DFT results

[optB88-vdW] MoSi2-type Cr2Al, (110) in-plane biaxial strain of -0.8%: volume = 12 Å³/atom
[SCAN] RuRh2Pt [P4/mmm]: volume = 14 Å³/atom
[DFT-r2SCAN] B1 Br2 Mg1 Na1 O3 Zn1 [R3]: static dielectric constant = 6
[DFT-r2SCAN] Ag2CdGeS4 [I-4], +1.5% biaxial strain in the (001) plane: energy relative to the unstrained cell = 1.448 meV/atom, mean in-plane stress, positive in tension = 0.668 GPa
[PET-MAD-S 1.6 (machine-learned potential)] Zn3S2Te [P3m1]: elastic constant C44 = 27.25 GPa, Poisson's ratio (Hill average) = 0.288, longitudinal speed of sound in a polycrystal = 4.670 km/s, transverse speed of sound in a polycrystal = 2.549 km/s, elastic Debye temperature = 300.1 K
[DFT-r2SCAN] Mg2YFe2 [I4/mmm]: lowest optical phonon at the zone centre (negative if imaginary) = 135.8 cm⁻¹
[PBEsol+D3(BJ)] antifluorite Li2O, -0.5% uniaxial strain parallel to [001]: energy relative to the unstrained cell = 0.120 meV/atom, uniaxial stress, positive in tension = -1.017 GPa
[SevenNet-l3i5 (machine-learned potential)] Hf2 P1 Zr2 [P-3m1]: formation energy = -0.4 eV/atom
[DFT-r2SCAN] NbTi2C2N [P3m1], on the lattice of HfTi2C2N: mean distance to the nearest neighbour = 2.178 Å, mean distance from the Nb site to its 6 nearest neighbours = 2.224 Å
[PET-OMat-S (machine-learned potential)] Al4 Nb1 Sc1 [F-43m]: bulk modulus = 110 GPa
[r²SCAN+rVV10] Cu1 Ga4 In1 Te8 [P-42m]: volume = 31 Å³/atom
[r²SCAN+D3(BJ)] Al1 As2 B1 [P-4m2], (001) in-plane biaxial strain of -0.75%: volume = 18 Å³/atom
[DFT-r2SCAN] H6 Hf2 Te3 Zr1 [Cm] (remark: doubtful): mean electron effective mass = 0.30 m_e
[EAM (force field)] Al1 Co2 Cu2 [I4/mmm]: volume = 12 Å³/atom
[DD-r²SCANH] MgAl2Se4 [I-42m], +1.5% biaxial strain in the (001) plane: theoretical band gap = 3.7 eV
[DFT-r2SCAN] Ag1 Ti1 [P4/mmm]: volume = 17 Å³/atom; vs experiment: volume = 17.17 Å³/atom (diffraction)